Simulation summary

Cu2MnAl Heusler alloy in Fm-3m by BLYP => spin magnetic moment of Mn 3.39 μ_B; vs lab value: ordered moment 4 μB (Heusler, for Mn)
double perovskite tricalcium tungstate by HSEsol => calculated band-gap energy 4.75 eV; vs lab value: band gap 3.6 eV (powder, diffuse reflectance)
monoclinic GaTe in C2/m by PBE => maximum phonon frequency at Γ with the non-analytical term correction 269 1/cm
gamma-silicon nitride in No. 227 by HSE06+D3 => calculated minimum vertical gap between the valence and conduction bands 4.91 eV; vs lab value: band gap 4.85 eV (powder, soft X-ray emission and absorption)
wurtzite BeO in P63mc by revPBE => v_L 11.7 km s⁻¹, speed of sound (shear) 7.18 km s⁻¹, θ_D 1223 K; vs lab value: longitudinal speed of sound 12.15 km/s (298 K), transverse speed of sound 7.35 km/s (ZnO structure, polycrystal), Debye temperature 1173 K (approximate)
phenakite (beryllium silicate) by optB86b-vdW => mean atomic volume 8.9 Å^3/atom; vs lab value: volume 8.85 Å³/atom (diffraction)
aragonite-type strontium carbonate by B3LYP => calculated minimum vertical gap between the valence and conduction bands 6.73 eV
half-Heusler LiCdP by r2SCANh => a-axis lattice constant 6.084 Å; vs lab value: a = 6.096 Å (MgAgAs type)